According to DFT (PBEsol), a (101) slab of Ti2Ru3Ga (No. 123) (11.5 Å thick layer) has a surface energy γ of 3.0 J/m².

According to HSE06+D3(BJ), a neutral tellurium vacancy (V_Te) (site 1 of 2) in ordered PtS0.4Se1.2Te0.4 (No. 8) (30-atom supercell) has a DOS near EF (about ±0.4 eV) of 0.220 states/eV per atom.

According to HSE06+D3, a 2D slab of HfSSe (No. 15) (1 monolayer) has a calculated minimum vertical band gap of 1.630 eV and a harmonic mean of the directional hole effective masses of 0.231 mₑ.

At the BLYP level, a (110) slab of NbRhCuIn (No. 216) (6.7 Å thick layer) shows an E_vac − EF of 3.8 eV.

According to PET-MAD-S 1.6 (machine-learned potential), Ti3MoN2 (C2/m) has an enthalpy of formation of -1.2 eV atom⁻¹.

According to PBEsol+DMFT, Mg23MnB8N24 (I4mm) has a largest lasting magnetic moment of any d shell in the paramagnetic regime of 4.687 Bohr magnetons and a max. instantaneous d moment of 4.722 Bohr magnetons.

According to r2SCAN meta-GGA, a neutral germanium vacancy (V_Ge) in LaIr2GeSi (No. 107) (25-atom supercell) has a DOS near EF (about ±0.4 eV) of 0.411 states/eV per atom.

At the HSE06+D3(BJ) level, a 2D slab of ordered MoS1.4Se0.2Te0.4 (No. 8) (number of layers: 2) shows a calculated band gap of 1.5 eV.

At the HSE06 hybrid DFT level, a (110) slab of W2Cr (No. 139) (10.8 Å thick layer) (remark: doubtful: it includes the strain energy of another functional's geometry) shows a surface energy γ of 3.7 J/m².

According to r²SCAN+D3(BJ), Ag2TeI6 (P-31m) has a calculated band gap of 1.3 eV.

According to rev-vdW-DF2, Sn6As2PSe6 (No. 12) has a cell volume per atom of 25 Å³ per atom.

At the DFT-LDA level, W2MoVSe8 (No. 25) shows a DOS near EF (about ±0.4 eV) of 0.365 states/eV per atom.

According to r2SCAN meta-GGA, RaAlSiH (P3m1) has a strong optical absorption onset E_onset at 10 μm⁻¹ of 1.566 eV, an optical reflectivity at a wavelength of 589 nm of 42.03 %, a refractive index at a wavelength of 589 nm of 4.323, an optical extinction coefficient at a wavelength of 589 nm of 1.222, a refractive index at a wavelength of 193 nm of 0.950 and an optical extinction coefficient at a wavelength of 193 nm of 1.678.

At the DFT (PBEsol) level, a (10-10)-oriented film of Ta2NbP3 (t_film ≈ 10 Å, surface ∥ parent {11-20}_hex, Mo replacing the outermost Ta) shows a DOS near EF (about ±0.2 eV) of 0.624 states/eV per atom.

According to HSEsol, NaAuS2O8 (No. 14) has a calculated HOMO-LUMO gap of 3.418 eV.

According to PET-OMat-S (machine-learned potential), a silicon dopant on a phosphorus site (Si_P) in NaAlPO4F (No. 15) (substituted fraction x = 1/4) has a substitutional energy of 1.0 eV.

At the DFT (PBEsol) level, CdHgZn6TeSe7 (Cm) shows a harmonic mean of the directional hole effective masses of 0.184 mₑ and an energy relative to the composition-weighted average of CdHgZn6Te8 and CdHgZn6Se8 in their Cm forms of 9.326 meV/atom.

Measurements on undoped SnS1.2Se0.8 (alloy, P-3m1) find an optical gap of 1.71 eV (300 K, piezoreflectance). According to r²SCAN+rVV10, a neutral sulfur vacancy (V_S) (site 1 of 3) in ordered SnS1.2Se0.8 (No. 164) (45-atom supercell) has a calculated max. energy gap near EF of 0.851 eV and a calculated HOMO-LUMO gap of 0.851 eV.

At the r2SCAN meta-GGA level, PdZn5 (Cmmm) shows a cell volume per atom of 14 Å³ per atom.

According to r²SCAN+rVV10, a sodium dopant on an aluminum site (Na_Al) in chalcopyrite copper aluminium ditelluride (substituted fraction x = 1/8) has a substitutional energy of 0.8 eV.

At the r2SCAN meta-GGA level, a sodium dopant on a tantalum site (Na_Ta) (site 1 of 3) in HfZr2Ta3N6 (No. 156) (substituted fraction x = 1/12) (remark: doubtful) shows a substitutional energy of 2.1 eV.

According to SevenNet-0 (machine-learned potential), a neutral sodium vacancy (V_Na) in sodium metagermanate (Na2GeO3) (No. 8) (36-atom cell, μi = μi(pure element)) has a formation enthalpy of 3.7 eV.

According to r2SCAN meta-GGA, a (311) slab of L12 FePd3 (No. 221) (3.5 Å thick layer) has an E_vac − EF of 4.5 eV.

At the TASK level, Mg2CdS2Se (Cmc21) shows a calculated max. energy gap near EF of 4.267 eV and a calculated HOMO-LUMO gap of 4.267 eV.